Simulation summary

With r2SCAN meta-GGA, we obtain for the (100) facet of Ta2Mo2CN (#119) (8.7 Å thick) a work function of 4.00 eV.
Calculations on CdHgTe2 (P-4m2) with PBE+D3 yield an atomic volume of 35.5 Å3/atom.
Calculations on B20 ReSi with DFT (PBEsol) yield a length of lattice vector a of 4.764 Å. Experimentally, ReSi (P213) has a = 4.775 Å (powder).
Calculations on Mg2SnZn3S3Se3 (#157) with r2SCAN meta-GGA (remark: doubtful: it includes the strain energy of another functional's geometry) yield a mixing enthalpy with respect to P3m1 MgZnSSe and P3m1 SnZnSSe of 65.38 meV/atom.
Calculations on Sb_Ge (site 1 of 2) in HfZrGe2O8 (#82) (1-in-4 replacement) with DFT (PBE) yield a length of lattice vector a of 4.991 Å, a lattice constant c of 10.66 Å, a ⟨d⟩ from the doped site to its 4 NNs of 2.025 Å and a change in average atomic volume of 3.847 %.
With r2SCAN0, we obtain for ZrTi2GeO8 (Pm) a calculated bandgap of 5.73 eV.
Calculations on Ga_Si (site 4 of 5) in GeSi5N8 (#6) (dopant: Ga, 20%) with r2SCAN+rVV10 yield a total spin magnetic moment of the cell of 1 μB and a highest spin moment of any atom of 0.408 μB.
With DFT (PBE), we obtain for Pb_In (next to 1 In and 3 Se) in a sheet of In3GaSe3S (dopant: Pb, 16.7%) a distance between the outermost atomic planes of 5.504 Å, a ⟨d⟩ from the doped site to its 4 NNs of 2.875 Å and a relative change in area per atom of 2.599 %.